Crystal; Space group; System; Functional; Remark; Result; experimental value
HfTiSe4; -; sheet; HSE06 hybrid DFT; -; valence band maximum below the vacuum level 5.77 eV; -
Na2PdC2; P-3m1; +2.4% biaxial strain in the (0001) plane; WC; doubtful; hole conductivity effective mass (directional harmonic mean) 0.743 mₑ; -
NiAgCu; P3m1; -; EAM (force field); -; lowest optical-branch frequency at the BZ center (negative for an imaginary mode) 67.23 1/cm; -
Pd2SeS3; Pc; +0.8% biaxial strain in the (001) plane; rev-vdW-DF2; -; "longest center-to-vertex distance in the S coordination polyhedron 2.353 angstrom; strain along the (001) plane normal -0.235 %"; -
cubic TiCaO3; Pm-3m; lattice fixed to that of SrTiO3; rigid-ion Morse (force field); -; bulk modulus K 134 GPa; TiCaO3 (Pnma): bulk modulus = 171 GPa (high-pressure diffraction)
hexagonal TaPbTe3; P6_3/mmc; pressurized to 1 GPa; DFT (PBEsol); -; "unit-cell parameter a 7.574 angstrom; c-axis length 5.708 angstrom; mass density 9.030 g/cm^3; ⟨d_NN⟩ 2.920 angstrom; minimum distance from Te to its nearest neighbors 2.781 angstrom; longest center-to-vertex distance in the Te coordination polyhedron 2.781 angstrom"; -
AuCu3-type Pd3Mg; -; -; CHGNet 0.3.0 (machine-learned potential); -; bulk modulus K 125 GPa; -
rhombohedral CoCdS2; R3m; -; r2SCAN meta-GGA; -; magnetic moment per atom 0.73 μ_B/atom; -
beta-CsCl; -; -; GW (G0W0 from PBE); -; calculated band-gap energy 7.65 eV; CsCl (Pm-3m): band gap = 8.3 eV
MoSn4S10; P-3m1; -; vdW-DF-cx; doubtful: the average over energy may be far from the value at the Fermi level itself, and can even change the other way; near-Fermi-level density of states (DOS, window half-width ≈ 0.4 eV) 0.205 states/eV per atom; -
hexagonal Co3VYB; P6/mmm; -; DFT (PBE); -; "unit-cell parameter a 5.111 angstrom; c-axis length 6.693 angstrom"; -
tetragonal ScLiO2; P4_12_12; -; MACE-MPA-0 (machine-learned potential); -; "elastic stiffness constant C44 21.55 GPa; Voigt-Reuss-Hill Poisson ratio ν_VRH 0.352"; -
rhombohedral Ga2InBiO6; R-3; R-3-type order, 100% pairs of dissimilar atoms; DFT (PBE); -; mean atomic volume 12.4 Å³/atom; -
2H-AlAgO2; -; -; DFT (PBEsol); without LO-TO splitting; highest Γ-point phonon frequency 782 1/cm; AlAgO2 (3-layer polytype, R-3m): highest zone-centre phonon = 711 cm⁻¹ (powder, Raman)
rhombohedral CrHfNO; R3m; -; rSCAN; doubtful: it includes the strain energy of another functional's geometry; formation energy from the elements -1.69 eV per atom; -
rhombohedral GeTe; -; (11-20)-plane biaxial strain: -0.5%; DFT (PBEsol); -; "unit-cell parameter a 4.150 angstrom; c-axis length 10.43 angstrom; mass density 6.389 g/cm^3; ⟨d_NN⟩ 2.824 angstrom; minimum distance from Te to its nearest neighbors 2.824 angstrom; longest center-to-vertex distance in the Te coordination polyhedron 3.118 angstrom"; "unstrained GeTe (R3m): density = 6.14 g/cm³; unstrained GeTe (rhombohedral, R3m): a = 4.17, c = 10.71 Å"